DFT results

SiGe₃O₈ [Immm], -1.5% biaxial strain in the (001) plane by HSE06@PBE -> theoretical E_gap 4.61 eV
Li₃Ag₃Sn₂ [R3m], +0.5% uniaxial strain along [1-100] by r2SCAN meta-GGA -> theoretical E_gap 0.00 eV
Hf₃ZrO₈ [Amm2], +1% uniaxial strain along [001] by BLYP -> theoretical E_gap 4.28 eV
Au₂PbPSb [Amm2], +1.5% biaxial strain in the (001) plane by WC -> theoretical E_gap 0.00 eV
MgZn₃Se₂Te₂ [P3m1], +1.6% biaxial strain in the (0001) plane by HSE06 hybrid DFT -> theoretical E_gap 1.71 eV
AuInSn₃ [Cc] by revPBE -> theoretical E_gap 0.00 eV
ScBN₂ [P3m1], on the lattice of InBN2 by DFT (PBEsol) -> theoretical E_gap 1.68 eV
PbCdSSe [R3m], at 4 GPa by vdW-DF-C09 -> theoretical E_gap 0.50 eV
BaSrHgBi₂ [P3m1] by DFT-LDA -> theoretical E_gap 0.00 eV
niobium monophosphide [P-6m2], -1.5% biaxial strain in the (10-10) plane by DFT (PBEsol) -> theoretical E_gap 0.00 eV; vs lab value: unstrained NbP (non-centrosymmetric tetragonal, I41md): band gap = 0 eV (metallic, no gap)
Rb₄ZrSe₄ [P-43m], +2% biaxial strain in the (110) plane by DFT (PBE) -> theoretical E_gap 2.66 eV
tausonite (strontium titanium trioxide), -0.8% uniaxial strain along [110] by GW (G0W0@PBE) -> theoretical E_gap 3.30 eV; vs lab value: unstrained SrTiO3 (Pm-3m): band gap = 3.2 eV (powder, photoelectrochemical photocurrent spectrum)